Simulation summary

SevenNet-l3i5 (machine-learned potential) run on AuCd-type MoPt, -0.8% biaxial strain in the (010) plane finished: strain energy Es = 2.651 meV per atom, half-trace of the in-plane stress tensor (compression negative) = -3.437 GPa
PET-OMat-S (machine-learned potential) run on tetragonal CsCo2P2 (space group I4/mmm), +0.8% uniaxial strain along [001] (remark: without LO-TO splitting) finished: ω_max(Γ) = 377 cm-1
DFT (PBEsol) run on tetragonal ordered GaP0.5Sb0.5 (space group P-4m2) (remark: without LO-TO splitting) finished: ω_max(Γ) = 323 cm-1
DFT (PBEsol) run on wurtzite-derived Zn2PN3, -1% uniaxial strain along [100] finished: low-frequency dielectric constant = 10.7
DFT (r2SCAN) run on rhombohedral RbLaS2 (space group R3m) finished: lowest zone-center optical phonon frequency (negative if imaginary) = 61.13 cm-1, lattice thermal conductivity (κxx + κyy + κzz)/3 at room temperature = 2.902 W/mK, lattice thermal conductivity perpendicular to the c axis at room temperature = 3.599 W/mK, lattice contribution to the c-axis thermal conductivity at room temperature = 1.508 W/mK, lattice thermal conductivity (κxx + κyy + κzz)/3 at room temperature with one isotope per element = 2.918 W/mK
DFT (PBEsol) run on rhombohedral LuSc3O6 (space group R-3) finished: me* = 1.33 m_0
GAM run on tetragonal Hf2Ir (space group I4/mcm) (remark: without LO-TO splitting) finished: ω_max(Γ) = 189 cm-1
DFT (PBEsol) run on tetragonal ordered Na0.5Li0.5ScTe2 (space group I-4), on the lattice of NaLiGa2Te4 finished: lowest zone-center optical phonon frequency (negative if imaginary) = 21.80 cm-1
r2SCAN+D3(BJ) run on orthorhombic ScOCl (space group Pmmn) finished: atomic volume = 18.4 Å3/atom
DFT (PBEsol) run on In5GaAs3P3 (space group P3m1) finished: lowest zone-center optical phonon frequency (negative if imaginary) = 30.61 cm-1, lattice thermal conductivity (κxx + κyy + κzz)/3 at room temperature = 17.65 W/mK, lattice thermal conductivity perpendicular to the c axis at room temperature = 19.63 W/mK, lattice thermal conductivity (κxx + κyy + κzz)/3 at room temperature with one isotope per element = 17.73 W/mK
hybrid DFT (HSE06) run on Ti2Pt (space group I4/mmm) finished: θD from the mean sound velocity = 368.0 K
r2SCAN+D3(BJ) run on rhombohedral Br (space group R-3m) (remark: without LO-TO splitting) finished: ω_max(Γ) = 294 cm-1; vs observed: Br (Cmce): highest zone-centre phonon = 301 cm⁻¹ (Raman spectroscopy)